| Formula | Space group | System | Theory | Remark | Result | experiment |
|---|---|---|---|---|---|---|
| NaLiC2 | C2 | Sr substituting for Na (14-fold site), 1 in 6 | DFT-LDA | doubtful: a missing or small moment may come from starting with too little spin, or none | net magnetic moment of the simulation cell (spin only) 0.000 μB; largest local spin magnetic moment μ_spin 0.000 μB | - |
| PtMo3Te2Se6 | Pm | - | vdW-DF | - | electronic density of states near the Fermi level (within about 0.4 eV) 0.321 states/eV per atom | - |
| 2H-WSSe | P63mc | two-dimensional (2D) nanosheet, 1 layer thick | HSE06@PBE | - | calculated band gap E_g 2.37 eV | WSSe (P3m1): optical gap 1.89 eV (film, 1 layer, 4 K, reflectance contrast and photoluminescence) |
| hcp Ag | P63/mmc | (0001) surface, 18.8 Å film | DFT-LDA | doubtful: it includes the strain energy of another functional's geometry | surface energy γ 1.15 J/m2 | Ag (Fm-3m): mean surface energy 1.14 J/m² |
| intermetallic AuCuSn2(11-20) surface | P-6m2 | film thickness 10.6 Å | r2SCAN meta-GGA | doubtful: it includes the strain energy of another functional's geometry | surface energy γ 0.77 J/m2 | - |
| BiSbTe3 | P21/m | two-dimensional (2D) nanosheet, 1 layer thick | HSE06@PBE | - | calculated E_g (direct) 1.399 eV | - |
| rock-salt SrSe | - | - | PBE0 | - | calculated widest band gap in the vicinity of the Fermi level 3.769 eV; calculated HOMO-LUMO energy gap ΔE_HL 3.769 eV | band gap 3.81 eV (NaCl type, single crystal, 2 K, indirect, X conduction band to Gamma valence band) |
| InGaSb2 (indium gallium antimonide) | P3m1 | - | DFT (PBEsol) | doubtful | modulus of rigidity (Hill average) 23.98 GPa; Young's modulus E in the Hill approximation 61.28 GPa; second-order elastic constant C11 79.68 GPa; second-order elastic constant C12 31.02 GPa; second-order elastic constant C13 23.56 GPa; second-order elastic constant C33 98.24 GPa | - |
| Cs3KF4 | Pm-3m | - | PET-MAD-S 1.6 (machine-learned potential) | doubtful: the cell and its end members may not have kept one structure | alloy formation enthalpy from the Fm-3m parent compounds CsF and KF 43.29 meV per atom | - |
| intermetallic MoAl5 | P-1 | point defect Va_Mo[0], 36-atom host supercell, Mo-rich regime | r2SCAN meta-GGA | - | defect formation enthalpy ΔH_f 3.25 eV | - |
| WVO4 | Cmmm | (010) surface, 6.9 Å film | DFT (PBE) | - | E_vac − E_F 5.20 eV | - |
| rock-salt YN(110) surface | Fm-3m | film thickness 3.5 Å | DFT (PBE) | - | nearest-neighbor distance averaged over all atoms 2.160 Å; vertical distance between the film's topmost and bottommost nuclei 1.437 Å; minimum atomic pair distance r_min 2.160 Å | - |
| Ruddlesden–Popper Cs2CdCl4(100) surface | - | film thickness 10.8 Å | PET-OMat-S (machine-learned potential) | - | surface energy γ 0.12 J/m2 | - |
| beta-MgCl2 | P-3m1 | sheet, 2 layers | DFT-LDA | - | hole eff. mass (directional harmonic avg.) 4.873 m_e | - |
| BN | P-6m2 | two-dimensional (2D) nanosheet, 1 layer thick | PET-OMat-S (machine-learned potential) | doubtful: it includes the strain energy of another functional's geometry | enthalpy of formation -1.33 eV atom⁻¹ | - |
| InAlPAs(11-20) surface | R3m | film thickness 10.1 Å | r2SCAN meta-GGA | - | ionization potential (IP) 5.41 eV | - |
| MoReSn2S8 | Pmm2 | neutral Sn-on-S antisite (next to 1 Mo and 2 Sn), 24-atom cell, from the pure elements | rev-vdW-DF2 | - | defect formation enthalpy ΔH_f -0.06 eV | - |
| TiPdSi2 (titanium palladium silicide) | Pmn21 | (100) facet, film thickness 3.9 Å | PET-MAD-S 1.6 (machine-learned potential) | - | surface energy γ 1.39 J/m2 | - |
| Y2GaSn2As (yttrium gallium tin arsenide) | Amm2 | - | MACE-MPA-0 (machine-learned potential) | - | V/N 23.9 Å^3/atom | - |
| M'-YTaO4 | P2/c | neutral O vacancy (4-fold site), 24-atom cell | HSE06@PBE | - | calculated widest band gap in the vicinity of the Fermi level 3.051 eV; calculated HOMO-LUMO energy gap ΔE_HL 2.166 eV | YTaO4 (P2/c): optical gap 5.1 eV (at an unstated temperature, from absorption and luminescence, on a powder) |
| Cd5ZnP2BiAs | Amm2 | - | DFT (PBEsol) | doubtful: the cell and its end members may not have kept one structure | alloy formation enthalpy from the Cmmm parent compounds Cd5ZnP2As2 and Cd5ZnP2Bi2 -10.13 meV per atom | - |
| TiTaGe2 (titanium tantalum germanide) | Amm2 | (010) facet, film thickness 6.0 Å | r2SCAN meta-GGA | - | E_vac − E_F 3.83 eV | - |
| GeSi5N8 | Pm | point defect Va_N[0] (site 8 of 8), 28-atom simulation cell, with respect to the elemental phases | DFT (PBE) | doubtful | defect formation enthalpy ΔH_f 2.99 eV | - |
| IrPtGeSi | Pm | ε_biaxial = -1.5%, strain plane (001) in the ordered-cell basis | DFT (PBE) | - | electronic density of states near the Fermi level (within about 0.4 eV) 0.182 states/eV per atom | - |